First-principles data

As<sub>2</sub>K<sub>2</sub>Pt [No. 63]; r2SCAN+rVV10; net magnetic moment μ: 0.00 Bohr magnetons per atom
MgReB4 [Pbam]; r2SCAN; net magnetic moment μ: 0.00 Bohr magnetons per atom
Ag<sub>9</sub>Ru<sub>10</sub>Sc<sub>10</sub>SiZr<sub>5</sub> [No. 79]; PBEsol; G-modulus: 61 GPa; tensile modulus: 160 GPa
InLaSb [No. 129]; PBEsol; net magnetic moment μ: 0.00 Bohr magnetons per atom
dipotassium tungstate (K<sub>2</sub>WO<sub>4</sub>) [No. 12], (1 0 0) surface; r2SCAN; surface formation energy: 0.28 J m-2
Na3Fe5O9 [C2/c]; r2SCAN+U; G-modulus: 38 GPa; tensile modulus: 101 GPa
arsenic(III) oxide (As<sub>2</sub>O<sub>3</sub>) [No. 56]; HSE06; theoretical lowest direct bandgap: 3.95 eV; theoretical energy gap including spin-orbit interaction: 3.95 eV; vs experiment: As2O3 (monoclinic, P21/c): band gap 4.0 eV
FeCrWO6 [P42nm]; r2SCAN+U; net magnetic moment μ: 0.22 Bohr magnetons per atom
AsPtTm(11-22) surface [No. 187]; r2SCAN; surface formation energy: 1.06 J m-2
CsKPtTe3 [P-1]; r2SCAN+rVV10; crystallographic density D<sub>x</sub>: 5.46 g cm⁻³; E<sub>hull</sub> (compound itself excluded from the hull): 35 meV per atom; atomization energy per atom: 3.38 eV atom⁻¹
Cl<sub>6</sub>Na<sub>2</sub>V [No. 148]; r2SCAN+rVV10; net magnetic moment μ: 0.11 Bohr magnetons per atom
GaMg<sub>11</sub>S<sub>4</sub>Se<sub>8</sub> [No. 1]; HSEsol; net magnetic moment μ: 0.00 Bohr magnetons per atom
Al<sub>2</sub>LaO<sub>6</sub>Y [No. 11]; r2SCAN; atomic volume: 10.6 Å³/atom
InTa<sub>4</sub>Te<sub>8</sub> [No. 160]; r2SCAN; crystallographic density D<sub>x</sub>: 8.47 g cm⁻³; E<sub>hull</sub> (compound itself excluded from the hull): 11 meV per atom; atomization energy per atom: 4.43 eV atom⁻¹
AsCd<sub>2</sub>I<sub>3</sub>Rb<sub>2</sub> [No. 115], Vac<sub>I</sub>; the study of a defect in DD-RSH-CAM (on r2SCAN+rVV10's structures); DD-RSH-CAM donor ionization energy: 0.79 eV; defect acceptor level above the VBM (DD-RSH-CAM): 1.92 eV; energy distance from the anion vacancy's deepest charge transition level to the closer band edge with the DD-RSH-CAM hybrid functional: 0.79 eV
Bi<sub>3</sub>Pt<sub>2</sub> [No. 148]; r2SCAN; K<sub>0</sub>: 69 GPa
Sc<sub>3</sub>ZrC<sub>2</sub>SbHF [No. 186]; r2SCAN; net magnetic moment μ: 0.00 Bohr magnetons per atom
fergusonite YNbO4 [C2/c]; r2SCAN; K<sub>0</sub>: 151 GPa
InMn<sub>2</sub>N [No. 194]; r2SCAN; net magnetic moment μ: 0.00 Bohr magnetons per atom
Ca<sub>3</sub>Ga<sub>8</sub>MgO<sub>16</sub> [No. 6]; r2SCAN; net magnetic moment μ: 0.00 Bohr magnetons per atom
Bi2CdGeS6 [Pmn21], S vacancy; the study of a defect in HSE06 (with r2SCAN+rVV10's lattice and size correction); depth of the deepest anion vacancy level from the nearest band edge (HSE06): 1.13 eV
Na4Li3Ba8AgTe8F8 [P-42m], (112) surface; r2SCAN+rVV10; surface formation energy: 0.58 J m-2
Ca<sub>2</sub>CdO<sub>3</sub> [No. 12]; r2SCAN+rVV10; crystallographic density D<sub>x</sub>: 5.00 g cm⁻³; E<sub>hull</sub> (compound itself excluded from the hull): 0 meV per atom; atomization energy per atom: 5.02 eV atom⁻¹
AgMo<sub>2</sub>Na<sub>3</sub>O<sub>8</sub> [No. 166]; r2SCAN; K<sub>0</sub>: 64 GPa
HfO<sub>4</sub>Rb<sub>2</sub>Sr [No. 13]; r2SCAN+rVV10; K<sub>0</sub>: 85 GPa
BiCuS<sub>2</sub> [No. 62]; r2SCAN+D4; K<sub>0</sub>: 59 GPa
half-Heusler GeIrTa; DD-RSH-CAM with spin-orbit coupling; theoretical E<sub>g</sub>^dir − E<sub>g</sub> (DD-RSH-CAM): 0.76 eV
Ni<sub>2</sub>Sr<sub>2</sub>Zn [No. 164]; r2SCAN+rVV10; area-averaged γ of the equilibrium crystal shape (ECS): 0.69 J m-2; relative area of the most exposed facet family in the Wulff construction: 45 %; flatness of the crystal's equilibrium form: 2.09; elongation ratio of the Wulff shape: 1; Wulff shape sphericity Ψ: 0.85; formation energy at a particle size of 5 nm: 0.023 eV atom⁻¹
IMn<sub>2</sub>Pd<sub>5</sub> [No. 115]; r2SCAN; formation enthalpy: -0.36 eV atom⁻¹
BCoNi<sub>2</sub>(1 2 0) surface [No. 62]; r2SCAN; surface formation energy: 2.63 J m-2
ruthenium(IV) oxide (RuO<sub>2</sub>) [No. 205], (2 1 1) surface; r2SCAN; surface formation energy: 1.74 J m-2
orthorhombic antiperovskite Ba<sub>3</sub>GeO; r2SCANh; theoretical band-gap energy: 0.84 eV; vs experiment: band gap 0.58 eV (orthorhombic inverse perovskite, ceramic, 300 K, diffuse reflectance)